{"formula": "Al6NiRu(11-20)", "sg": "P-6m2", "case": "film thickness 6.3 Å", "xc": "PET-OMat-S (machine-learned potential)", "specific surface energy [J/m²]": 1.3}
{"formula": "Al3Ga2InN6", "sg": "P1", "case": "neutral N monovacancy (site 1 of 6), 24-atom host supercell", "xc": "LDA", "remark": "doubtful", "total spin moment per cell [μB]": 0.204, "maximum site-projected spin moment [μB]": 0.085}
{"formula": "As2Ga3O12P", "sg": "C2", "xc": "PBEsol", "average volume per atom [Å^3/atom]": 14}
{"formula": "ordered PtGe0.5Si0.5", "case": "slab model of the (010) surface, slab thickness of about 12 Å, indexed in the ordered cell, Ge atoms nearest the surface replaced with Pd", "xc": "PBEsol", "theoretical bandgap energy [eV]": 0.0}
{"formula": "PtSSe", "sg": "C2/m", "case": "2D sheet, 3-layer-thick film", "xc": "optB86b-vdW", "ionization potential (IP) [eV]": 5.3}
{"formula": "BiBr3", "sg": "C2/m", "xc": "PET-MAD-S 1.6+D3(BJ) (machine-learned potential)", "average volume per atom [Å^3/atom]": 35, "experiment": "volume 36.37 Å³/atom (diffraction)"}
{"formula": "RhNiAs", "sg": "P4/nmm", "case": "(100) surface, 8.9 Å film", "xc": "r2SCAN", "E_vac − E_F [eV]": 4.9}
{"formula": "ordered W0.5Mo0.5SSe", "sg": "Pm", "xc": "r2SCAN+D3(BJ)", "average interlayer spacing [Å]": 6.393}
{"formula": "V2CP MAX phase", "sg": "P63/mmc", "xc": "PBEsol", "mean density of states in a window of roughly ±0.2 eV centred on E_F [states/eV per atom]": 0.435}
{"formula": "AlC2V", "sg": "P3m1", "case": "neutral Al-on-vanadium antisite (5-fold site), 32-atom host supercell", "xc": "r2SCAN+rVV10", "mean density of states in a window of roughly ±0.4 eV centred on E_F [states/eV per atom]": 0.147}
{"formula": "RbAuSe", "sg": "Cmcm", "case": "neutral Au vacancy, under +1.5% of biaxial strain in the (001) plane, 24-atom cell", "xc": "PBEsol", "remark": "doubtful: the moment doesn't fit the electron count, so bands are partly filled on this k-mesh", "theoretical maximum bandgap in the neighbourhood of the Fermi energy [eV]": 1.772, "theoretical HOMO-LUMO gap [eV]": 0.000}
{"formula": "GeZr", "sg": "Fm-3m", "xc": "r2SCAN", "theoretical bandgap energy [eV]": 0.0, "experiment": "GeZr (Pnma): band gap 0 eV (metallic, no gap)"}
{"formula": "BaNiS2(100)", "sg": "P4/nmm", "case": "film thickness 4.3 Å", "xc": "rSCAN", "theoretical bandgap energy [eV]": 0.0}
{"formula": "δ-AuSn(10-10)", "sg": "P63/mmc", "case": "film thickness 11.5 Å", "xc": "r2SCAN+D3(BJ)-ATM", "E_vac − E_F [eV]": 4.4}
{"formula": "PdSi", "case": "(001) film, about 12 Å thick, with Ge for the outermost Si", "xc": "r2SCAN", "mean density of states in a window of roughly ±0.2 eV centred on E_F [states/eV per atom]": 0.364}
{"formula": "ordered In0.5Ga0.5N", "sg": "P-4m2", "xc": "SevenNet-l3i5+D3(BJ) (machine-learned potential)", "average volume per atom [Å^3/atom]": 14}
{"formula": "1T-TiSe2", "sg": "P-3m1", "case": "Bi substituting for Ti, 1 in 9", "xc": "PBE+D3(BJ)", "a [Å]": 3.580, "lattice constant c [Å]": 5.805, "mean dopant–neighbour distance over the 6 closest atoms [Å]": 2.794, "per-atom volume change ΔV/V_0 [%]": 5.077}
{"formula": "HfNZr", "sg": "Pmn21", "case": "N-site C, 25% C-doped", "xc": "r2SCAN", "mean density of states in a window of roughly ±0.4 eV centred on E_F [states/eV per atom]": 0.436}
{"formula": "marcasite-type RuP2", "sg": "Pnnm", "case": "(100) surface, 5.1 Å film", "xc": "HSE06", "theoretical bandgap energy [eV]": 0.0, "experiment": "bulk RuP2 (Pnnm): band gap 0.8 eV (298 K, handbook value)"}
{"formula": "ZrTiC2", "sg": "P4/mmm", "case": "(110) surface, 4.5 Å film", "xc": "PBE", "remark": "doubtful", "mean density of states in a window of roughly ±0.2 eV centred on E_F [states/eV per atom]": 0.085}
{"formula": "O6SiTi2", "sg": "C2", "xc": "PBEsol", "orientationally averaged electronic relative permittivity ε_r,∞": 3.208, "static refractive index n(0) averaged over directions": 1.791}
{"formula": "HfO6PbSrTi", "sg": "I-4", "xc": "LDA+U", "remark": "doubtful: the cell and its end members may not have kept one structure", "mixing energy relative to Sr2HfTiO6 and Pb2HfTiO6 in the I4/m structure [meV/atom]": -0.575}
{"formula": "AgBrGaN", "sg": "R3m", "case": "Ga-site Si, site fraction 1/7", "xc": "PBEsol", "substitution energy E_sub [eV]": -0.3}
{"formula": "NbP", "sg": "I41md", "case": "(110) surface, 3.5 Å film", "xc": "HSE06", "E_vac − E_F [eV]": 4.2}